DFT results

DFT-PBEsol gives LiBiZrTiO₆ (Cm) an electron effective mass of 2.33 m_e.
AM05 predicts that Hf₂Zr₃TaN₆ (P3m1) (-4.5% (0001) biaxial strain) has an average volume per atom of 10.7 Å^3/atom.
HSE06@PBE gives Pb₄S₃Se (Cmmm) a calculated electronic band gap of 0.56 eV.
DFT-PBEsol gives Ge2SiN4 (Cc) (-0.75% biaxial strain in the (001) plane) a longest N bond length in the first coordination shell of 1.870 angstrom and an ε⊥ (normal to the (001) plane) of 0.460 %.
PET-OMat-S (machine-learned potential) predicts that Na₄AgCl₅ (Immm) (uniaxial strain ε = -1.5% along [010]) has an average volume per atom of 22.7 Å^3/atom.
PBE+D3(BJ) predicts that NbWS₂Te₂ (P3m1) (uniaxial strain ε = +0.8% along [11̄00]) has an a of 3.405 angstrom, a unit-cell parameter c of 12.85 angstrom, a density ρ of 7.710 g cm⁻³, an average nearest-neighbor distance ⟨dNN⟩ of 2.543 angstrom, a shortest bond length from W to its first coordination sphere of 2.438 angstrom and a longest W bond length in the first coordination shell of 2.729 angstrom.
DFT-PBEsol predicts that NiMn (P4/mmm) has an average volume per atom of 11.0 Å^3/atom. When NiMn (P4/mmm) is measured, the volume is 11.89 Å³/atom (diffraction).
DFT-PBEsol gives Ga₂NP (Pm) (+2% (100) biaxial strain) an average volume per atom of 15.8 Å^3/atom.
DFT-PBE gives TaC (F-43m) an elastic modulus C44 of 84.97 GPa.
DFT (LDA) gives Ga2Ta3 (P4/mbm) an electronic DOS in a window of about ±0.2 eV centered on the Fermi energy of 0.315 states/eV per atom.
DFT-PBE predicts that Ti₄ZrSe₁₀ (P3̄m1) has an electronic DOS in a window of about ±0.4 eV centered on the Fermi energy of 0.309 states/eV per atom.
SevenNet-l3i5+D3(BJ) (machine-learned potential) predicts that KLiTaNbO₆ (R3) (remark: without LO-TO splitting) has a top zone-centre optical mode of 770 cm^-1.